Calculated properties

According to PET-OMAD-S (machine-learned potential), AlInGa₂Sb₄ (Pm, #6) (+1.6% biaxial strain in the (001) plane) has an average volume per atom of 30.8 Å3/atom.
According to CHGNet 0.3.0 (machine-learned potential), ScGaO<sub>3</sub> (No. 8) has an average volume per atom of 11.6 Å3/atom.
According to LDA, TiSiN2O (Cc) (+2.4% biaxial strain in the (001) plane) has an average volume per atom of 14.2 Å3/atom.
According to PET-OMat-S (machine-learned potential), CsPt2Se3 (R-3m) (+1% biaxial strain in the (10-10) plane) has an average volume per atom of 30.4 Å3/atom.
According to r2SCAN, BaB2ZrO6 (R-3) has an average volume per atom of 13.2 Å3/atom. Experiment gives BaB2ZrO6 (R3c) a volume of 13.07 Å³/atom (diffraction).
According to PET-OMat-S (machine-learned potential), PdFeCo3Ni3 (P4mm) has an average volume per atom of 11.5 Å3/atom.
At the PBE+U level, SrScFeO4 (P212121) shows an average volume per atom of 14.7 Å3/atom.
At the PET-OMat-S (machine-learned potential) level, AlGaNAs (No. 6) shows an average volume per atom of 17.0 Å3/atom.
At the SevenNet-0 (machine-learned potential) level, Pb<sub>2</sub>NbSnO<sub>6</sub> (No. 123) shows an average volume per atom of 14.1 Å3/atom.
According to PBEsol, SnZnSSe (No. 160) has an average volume per atom of 23.9 Å3/atom.
At the PBE level, TaWC<sub>2</sub> (No. 156) shows an average volume per atom of 13.5 Å3/atom.
At the MACE-MPA-0 (machine-learned potential) level, HfZr2CN2 (P3m1) (at 4 GPa) shows an average volume per atom of 12.1 Å3/atom.